{"compound": "N3NbTa2", "space_group": "No. 174", "method": "GGA-PBE", "unit-cell edge length a [angstrom]": 5.232, "unit cell dimension c [angstrom]": 2.921}
{"compound": "CdZnSSe", "space_group": "P3m1", "method": "GGA-PBE", "calculated widest band gap in the vicinity of the Fermi level [eV]": 0.721, "calculated HOMO-LUMO gap [eV]": 0.721, "measured": "Cd0.5Zn0.5S0.5Se0.5 (wurtzite, P63mc): band gap 2.43 eV (film, 300 K, optical transmission)"}
{"compound": "MoN (molybdenum mononitride)", "space_group": "No. 194", "system": "neutral V_{N}, 32-site supercell, μ_N at the N-rich limit", "method": "RPBE", "remark": "doubtful: it includes the strain energy of another functional's geometry", "formation enthalpy [eV]": 1.16}
{"compound": "ZrTiPt2Si2", "space_group": "Pmn21", "system": "(100) surface, 7.7 Å film", "method": "PET-MAD-S 1.6+D3(BJ) (machine-learned potential)", "surface energy γ [J/m^2]": 2.79}
{"compound": "C2SiTi", "space_group": "No. 156", "system": "(11-20)-oriented surface, 4.9 Å slab", "method": "HSE", "ionization potential [eV]": 4.61}
{"compound": "pyrite-type AlHO2", "system": "(001)-oriented surface, 11.9 Å slab", "method": "HSE06@PBE", "electron affinity χ [eV]": 2.27}
{"compound": "Al6HfNb", "space_group": "No. 12", "system": "(010)-oriented surface, 9.7 Å slab", "method": "GGA-PBE", "surface energy γ [J/m^2]": 1.88}
{"compound": "fergusonite YNbO4", "space_group": "C2/c", "method": "GGA-PBE", "smallest interatomic separation [angstrom]": 1.862}
{"compound": "B4LuRu", "space_group": "No. 55", "system": "C_{B} (site 1 of 4), dopant: C, 3.12%", "method": "GGA-PBE", "density of states N(E) averaged over approximately EF ± 0.4 eV [states/eV per atom]": 0.223}
{"compound": "TaRuCoAl", "space_group": "P4mm", "method": "MACE-MPA-0 (machine-learned potential)", "elastic stiffness coefficient c44 [GPa]": 94.70, "Poisson's ratio from the Hill-averaged bulk and shear moduli": 0.311, "polycrystalline P-wave velocity [km/s]": 5.671, "speed of sound (shear waves, polycrystal) [km/s]": 2.971, "θD from the mean sound velocity [K]": 410.6}
{"compound": "CaO2Zn", "space_group": "No. 166", "system": "(11-20)-oriented surface, 4.8 Å slab", "method": "PET-MAD-S 1.6 (machine-learned potential)", "surface energy γ [J/m^2]": 1.63}
{"compound": "Mn3Zn2Al", "space_group": "P4/mmm", "system": "(110) surface, 5.8 Å film", "method": "GGA-PBE", "nearest-neighbor distance averaged over all atoms [angstrom]": 2.607, "separation of the film's two opposite outermost atomic planes [angstrom]": 4.124, "smallest interatomic separation [angstrom]": 2.576}
{"compound": "Ge2HfO8Zr", "space_group": "No. 82", "method": "LDA", "hole conductivity effective mass (directional harmonic mean) [m_0]": 2.901}
{"compound": "CuPSr", "space_group": "No. 194", "method": "PBE+D3", "density of states N(E) averaged over approximately EF ± 0.4 eV [states/eV per atom]": 0.140}
{"compound": "Ag2BaS4Ti", "space_group": "No. 23", "method": "LDA", "remark": "without LO-TO splitting", "highest phonon wavenumber at q = 0 (without LO–TO splitting) [1/cm]": 417}
{"compound": "cubic niobium monocarbide", "system": "(001)-oriented surface, 8.9 Å slab", "method": "SevenNet-l3i5 (machine-learned potential)", "surface energy γ [J/m^2]": 1.55, "measured": "NbC (Fm-3m): mean surface energy 2.35 J/m²"}